Simulation summary

According to r²SCAN, NaS7SiSm3 in #173 has a K/μ of 1.88, a P-wave velocity VP of 5.08 km s⁻¹, a transverse sound velocity of 2.84 km s⁻¹, a mean acoustic wave velocity of 3.16 km s⁻¹, a θD of 339 K and a minimum phonon thermal conductivity of 0.78 W m-1 K-1.

According to r2SCAN+rVV10, C12H28O4P2PtS4 in #2 has an elastic constant C24 of 0.9 GPa, an elastic constant C25 of 1.8 GPa, an elastic constant C26 of 0.1 GPa, an elastic constant C34 of -2.1 GPa, an elastic constant C35 of -0.1 GPa and an elastic constant C36 of 0.1 GPa.

According to r²SCAN, InPdY2 in #123 has an ε2^inter(3 eV) of 11 and an ε2^inter(5 eV) of 9.3.

Experiment gives Ga2Se3 (Cc) a bulk modulus of 51 GPa (powder, high-pressure X-ray diffraction). According to r2SCAN+rVV10, Ga2Se3 in #109 has a bulk modulus K of 29 GPa.

At the r2SCAN+rVV10 level, Ba2Bi2Zn in #72 shows a Ba 5p orbital occupancy per atom of 6.0, a VBM-referenced center of mass of the occupied Ba 5p partial DOS of -13.89 eV, a Zn 3d orbital occupancy per atom of 10, a VBM-referenced center of mass of the occupied Zn 3d partial DOS of -7.42 eV, a Bi 6s orbital occupancy per atom of 1.8 and a VBM-referenced center of mass of the occupied Bi 6s partial DOS of -10.36 eV.

According to r²SCAN, Co4FeTi5 in #123 has an ε2^inter(0.5 eV) of 32, an ε2^inter(0.75 eV) of 15, an ε2^inter(1 eV) of 11, an ε2^inter(1.25 eV) of 13, an ε2^inter(1.5 eV) of 18 and an ε2^inter(2 eV) of 21.

At the r²SCAN level, AcBi2O6Tl in #146 shows a ΔEf of -1.7 eV/atom.

At the r2SCAN+rVV10 level, C12H8Eu2N4O14 in C2/c shows an elastic constant C46 of -5.4 GPa.